r²SCAN+D3(BJ) predicts that Hf2TiSe6 [R-3] (-3% biaxial strain in the (0001) plane) has a N(E) within ~0.2 eV of E_F of 0.091 states/eV per atom, a strain-induced change in total energy of 20.98 meV per atom and an average in-plane normal stress (+ tensile, − compressive) of -4.743 GPa. MACE-MPA-0 (machine-learned potential) predicts that Ba2ScZrO6 [Fm-3m] has a bulk modulus B_0 of 123 GPa. SevenNet-l3i5 (machine-learned potential) predicts that K6O2S [P-31m] has a polycrystalline shear modulus in the Voigt-Reuss-Hill approximation of 9.36 GPa, a polycrystalline Young's modulus (Hill) of 24.82 GPa, a single-crystal elastic constant C11 of 40.42 GPa, a single-crystal elastic constant C12 of 21.76 GPa, a single-crystal elastic constant C13 of 16.59 GPa and a single-crystal elastic constant C33 of 28.94 GPa. HSE06 gives the potassium neodymium telluride KNdTe2 [R-3m] a calculated band gap E_g of 1.9 eV. PBEsol gives the magnesium hafnium fluoride MgHfF6 [R-3] (remark: doubtful) a directional harmonic mean hole mass ⟨1/m_h*⟩⁻¹ of 3.445 m_e. PBEsol gives LaNiCuGa [R3m] a N(E) within ~0.2 eV of E_F of 0.712 states/eV per atom, an average electron speed at the Fermi level of 3.877 10⁵ m/s, a polycrystalline shear modulus in the Voigt-Reuss-Hill approximation of 34.00 GPa, a polycrystalline Young's modulus (Hill) of 90.38 GPa, a single-crystal elastic constant C11 of 162.7 GPa and a single-crystal elastic constant C12 of 71.56 GPa. PET-OMat-S (machine-learned potential) gives Zr3Ti3Sn2P [P-62m] a ΔE_f of -0.7 eV atom⁻¹. Stillinger-Weber (force field) gives Cd2ZnSeTeS [Cc] a polycrystalline shear modulus in the Voigt-Reuss-Hill approximation of 30.19 GPa, a polycrystalline Young's modulus (Hill) of 77.21 GPa, an ω_max(Γ) of the simulation cell of 409.4 cm^-1, a mixing enthalpy with respect to Cmc21 Cd2ZnSeTe2 and Cmc21 Cd2ZnSeS2 of 10.25 meV per atom, an isotropic Poisson ratio (VRH) of 0.279 and a longitudinal wave speed c_L in a polycrystal of 4.247 km/s. r²SCAN gives the aluminum scandium indium nitride AlScIn2N4 [R-3m] a volume per atom of 11 Å³ per atom. HSE06 gives the lanthanum palladium oxide La4Pd3O8 [I4/mmm] a ΔE_f of -2.4 eV atom⁻¹. r²SCAN+SOC predicts that Mo3PtGeSi3 [P4mm] (remark: doubtful: it includes the strain energy of another functional's geometry) has a ΔE_f of -0.1 eV atom⁻¹. PBEsol gives the scandium yttrium selenide ScYSe3 [P2_1/m] a v_t (polycrystal) of 2.161 km/s and a θ_D^el of 241.9 K. r²SCAN gives LaPtCu4 [F-43m] a volume per atom of 15 Å³ per atom. LDA predicts that intermetallic Ti3Rh2Pt [P4/mmm] (lattice parameters set to Sc3Rh2Pt values) has a N(E) within ~0.2 eV of E_F of 1.631 states/eV per atom. DD-RSH-CAM predicts that the barium bismuth niobium oxide Ba2BiNbO6 [C2/m] has a calculated lowest direct band-gap energy E_dir of 3.796 eV. In experiments on Ba2BiNbO6 (double perovskite, R-3), the smallest direct gap is 3.24 eV (film, UV-vis transmission and reflection). r²SCAN predicts that intermetallic WNi3 [Pm-3n] (remark: doubtful) has an electron-phonon interaction constant lambda of 0.183 and an electron mean free path (EMFP) at 300 K of 22.73 nm. HSE06 gives the strontium aluminum oxide SrAl2O4 [Pnma] (lattice parameters set to CaAl2O4 values) a calculated band gap E_g of 6.3 eV. Measurements on unstrained SrAl2O4 (P21) find a band gap of 6.5 eV. LDA gives the tantalum tin platinum sulfide TaSnPtS6 [Cm] a N(E) within ~0.2 eV of E_F of 0.414 states/eV per atom. r²SCAN gives the magnesium zinc cadmium selenide MgZnCdSe3 [P1] a softest optical mode frequency at q = 0 (negative if unstable) of 43.76 cm^-1. HSE06 predicts that the scandium hafnium sulfide ScHfS [P4/nmm] has a ΔE_f of -1.3 eV atom⁻¹. PET-MAD-S 1.6 (machine-learned potential) predicts that NaBO2 [I-42d] has a softest optical mode frequency at q = 0 (negative if unstable) of 174.4 cm^-1. vdW-DF2 predicts that the scandium indium nitride Sc2InN [P6_3/mmc] has a N(E) within ~0.2 eV of E_F of 0.567 states/eV per atom. LMBJ gives TaAlSeCl4 [C2] a calculated lowest direct band-gap energy E_dir of 1.274 eV. HSE06 gives BaZnTe2O7 [Ama2] (under biaxial strain of -2% in the (001) plane) a calculated band gap E_g of 3.8 eV.